DFT results

formula; symmetry; expt.; functional; result
MnO6RhSn; P42nm, no. 102; -; r²SCAN+U; "dE_g/dP 1.4 meV/GPa; calculated dE_g/d ln V -0.33 eV; calculated volume deformation potential of the minimum direct band gap -0.66 eV; log-log slope of magnetic moment versus volume 0.82; inverse volume compressibility 228 GPa"
natrite (soda ash); -; bulk modulus = 41 GPa (single crystal, 295 K, single-crystal X-ray diffraction in a diamond anvil cell); r2SCAN; "dE_g/dP 123 meV/GPa; calculated dE_g/d ln V -5.87 eV; calculated volume deformation potential of the minimum direct band gap -6.26 eV; inverse volume compressibility 47.7 GPa"
Bi6Se10Sn; R-3m, no. 166; -; r²SCAN+rVV10; "dE_g/dP -121 meV/GPa; calculated dE_g/d ln V 3.92 eV; calculated volume deformation potential of the minimum direct band gap 3.92 eV; inverse volume compressibility 32.3 GPa"
Ag2CeK2Se4; C2/m, no. 12; -; r²SCAN+rVV10; "dE_g/dP 15.1 meV/GPa; calculated dE_g/d ln V -0.53 eV; calculated volume deformation potential of the minimum direct band gap -0.56 eV; inverse volume compressibility 35.2 GPa"